DFT results

Q: What does GGA-PBE give for wolframite-type zinc tungstate?
A: The V/N is 11.4 A^3/atom.
Experiment gives it a volume of 11.07 Å³/atom (293 K, diffraction).

Task: estimate the GGA-PBEsol result for rock salt indium arsenide.
Answer: V/N 22.6 A^3/atom
As measured, InAs (F-43m) has a volume of 27.79 Å³/atom (diffraction).

Q: What does r²SCAN give for 4H-silicon carbide (space group P6₃mc, No. 186) (+4.5% biaxial strain in the (0001) plane)?
A: The V/N is 11.3 A^3/atom.
Measurements on unstrained SiC (51-layer polytype, R3m) find a volume of 10.34 Å³/atom (diffraction).

Task: estimate the PET-MAD-S 1.6+D3(BJ) (machine-learned potential) result for rock salt potassium bromide.
Answer: V/N 35.0 A^3/atom
In experiments on KBr (Fm-3m), the volume is 35.94 Å³/atom (diffraction).

Task: estimate the PET-MAD-S 1.6 (machine-learned potential) result for AuCuSn₂ (space group P-3m1, No. 164) (-1.5% biaxial strain in the (10-10) plane).
Answer: V/N 20.5 A^3/atom

Q: What does PET-OMat-S (machine-learned potential) give for L12 PtNi₃ (space group Pm-3m, No. 221) (at 4 GPa)?
A: The V/N is 11.9 A^3/atom.

Task: estimate the GGA-PBE result for Ag₆TeSe₅ (space group P3m1, No. 156) (-1.5% biaxial strain in the (0001) plane).
Answer: V/N 26.4 A^3/atom

Task: estimate the rigid-ion Morse (force field) result for BaCaTi2O6 (space group P4/mmm) (-0.5% uniaxial strain along [110]).
Answer: V/N 12.1 A^3/atom

Q: What does GGA-PBEsol give for SnSiO₄ (space group F-43m, No. 216)?
A: The V/N is 22.5 A^3/atom.

Q: What does MACE-MPA-0 (machine-learned potential) give for Ru₂Co₃Au₃ (space group P4mm, No. 99) (+2% uniaxial strain along [100])?
A: The V/N is 14.6 A^3/atom.

Q: What does GFN1-xTB (tight binding) give for Ga₆P₅As (space group C222, No. 21)?
A: The V/N is 22.7 A^3/atom.

Task: estimate the r²SCAN result for WMoO6 (space group Cmm2).
Answer: V/N 14.1 A^3/atom

Q: What does r²SCAN give for B2 WMo (space group Pm-3m) (started as CsCl type)?
A: The V/N is 15.7 A^3/atom.

Task: estimate the PET-MAD-S 1.6 (machine-learned potential) result for GaAlN₂ (space group P3m1, No. 156) (P3m1 order with 50% unlike pairs).
Answer: V/N 10.9 A^3/atom

Task: estimate the GGA-PBEsol result for Cd₂SeTe (space group R-3m, No. 166) (+2.4% uniaxial strain along [0001]).
Answer: V/N 24.9 A^3/atom

Q: What does MACE-MPA-0 (machine-learned potential) give for TiW₃Al₂C₂ (space group P3m1, No. 156)?
A: The V/N is 13.3 A^3/atom.

Task: estimate the GGA-PBE result for Mg₂LaTe₃F (space group P-6m2, No. 187) (+1.6% biaxial strain in the (0001) plane).
Answer: V/N 27.0 A^3/atom

Task: estimate the GGA-PBEsol result for Ti₂VCN₂ (space group C2/m, No. 12).
Answer: V/N 9.2 A^3/atom

Task: estimate the PET-OMat-S (machine-learned potential) result for LiH₂N (space group I-4, No. 82) (at 2 GPa).
Answer: V/N 7.6 A^3/atom
In experiments on LiH2N (I-4) at ambient pressure, the volume is 8.13 Å³/atom (diffraction).

Task: estimate the GGA-PBE result for K₂NaMnF₆ (space group I4/mmm, No. 139) (-2.4% biaxial strain in the (001) plane).
Answer: V/N 14.7 A^3/atom

Task: estimate the GGA-PBE result for Al3AsSb2 (space group P3m1).
Answer: V/N 28.0 A^3/atom

Task: estimate the GGA-PBE result for LaCr2Tl2Al8 (space group Cmcm).
Answer: V/N 18.8 A^3/atom

Q: What does GGA-PBE give for ZnAl₂ (space group I4/mcm, No. 140)?
A: The V/N is 16.6 A^3/atom.

Q: What does PBE+D3(BJ) give for HfSTe (space group R3m, No. 160)?
A: The V/N is 25.7 A^3/atom.